Crystal, Space group, System, lab value, Method, Remark, Result
wurtzite-derived MgGeN₂, -, "platinum-for-magnesium substitution, on 1 of 8 sublattice sites", "MgGeN2 (Pna21): band gap 4.28 eV (film, optical transmittance)", HSE06 hybrid DFT, -, calculated widest DOS gap near the Fermi level E_F 1.763 eV; calculated HOMO-LUMO gap 1.763 eV
cubic perovskite TiSrO₃, -, "iridium-for-strontium substitution, on 1 of 8 sublattice sites", undoped TiSrO3 (Pm-3m): band gap 3.2 eV (bulk), HSE06 hybrid DFT, doubtful: the cell's symmetry or starting geometry may have kept it from a lower structure, calculated widest DOS gap near the Fermi level E_F 2.405 eV; calculated HOMO-LUMO gap 2.405 eV; total magnetic moment per cell 3 Bohr magnetons; maximum local spin moment 2.526 Bohr magnetons
wurtzite MgSe, -, -, "MgSe (zinc blende, F-43m): band gap 4.05 eV (300 K)", r2SCAN+D3(BJ), -, calculated widest DOS gap near the Fermi level E_F 3.316 eV; calculated HOMO-LUMO gap 3.316 eV
K2CuP, Cmcm, -, -, DD-RSH-CAM, -, calculated widest DOS gap near the Fermi level E_F 2.517 eV; calculated HOMO-LUMO gap 2.517 eV
stannite Cu2ZnSiTe4, I-42m, "Se substituting for Cu, 1 in 10", "undoped Cu2ZnSiTe4 (stannite, I-42m): band gap 1.47 eV (300 K, direct)", DFT (PBEsol), -, calculated widest DOS gap near the Fermi level E_F 0.359 eV; calculated HOMO-LUMO gap 0.000 eV
HfSnO4, Pmmm, "neutral Sn vacancy (site 2 of 2), 24-atom cell", -, DD-RSH-CAM, doubtful, calculated widest DOS gap near the Fermi level E_F 0.772 eV
CrInBF₆, P1, "oxygen-for-fluorine substitution (site 4 of 6), 4.17% O substitution", -, r2SCAN+rVV10, -, calculated widest DOS gap near the Fermi level E_F 0.896 eV; calculated HOMO-LUMO gap 0.207 eV
In₈AlAs₉, R3m, pair in the far arrangement, -, HISS, -, calculated widest DOS gap near the Fermi level E_F 0.969 eV; calculated HOMO-LUMO gap 0.969 eV
Cd₄RbP₂As, R3̄m, "neutral phosphorus-site vacancy, calculated in a cell of 32 atoms", -, BEEF-vdW, -, calculated widest DOS gap near the Fermi level E_F 0.252 eV; calculated HOMO-LUMO gap 0.000 eV
orthorhombic AlYO₃, -, -, -, HSE06 hybrid DFT, -, calculated widest DOS gap near the Fermi level E_F 7.375 eV; calculated HOMO-LUMO gap 7.375 eV
ordered GaP₀.₈₇₅As₀.₁₂₅, Fmm2, -, -, HSE06 hybrid DFT, -, calculated widest DOS gap near the Fermi level E_F 2.174 eV; calculated HOMO-LUMO gap 2.174 eV
Pb₃TeO₄I₂, C2, -, -, RS-DDH, -, calculated widest DOS gap near the Fermi level E_F 2.867 eV; calculated HOMO-LUMO gap 2.867 eV
Zn₃HgBe₂Te₆, Cm, "neutral tellurium-site vacancy (site 1 of 6), calculated in a cell of 36 atoms", -, HSE06 hybrid DFT, -, calculated widest DOS gap near the Fermi level E_F 1.924 eV; calculated HOMO-LUMO gap 1.924 eV
InScFr₂Br₆, Fm3̄m, -, -, HSE06 hybrid DFT, -, calculated widest DOS gap near the Fermi level E_F 3.473 eV; calculated HOMO-LUMO gap 3.473 eV
AlSc₂YN₄, Cmmm, -, -, HSE06 hybrid DFT, -, calculated widest DOS gap near the Fermi level E_F 1.203 eV; calculated HOMO-LUMO gap 1.203 eV
VAg₃Te₄, Pmn2₁, "tantalum-for-vanadium substitution, on 1 of 4 sublattice sites", -, TASK, -, calculated widest DOS gap near the Fermi level E_F 0.391 eV; calculated HOMO-LUMO gap 0.391 eV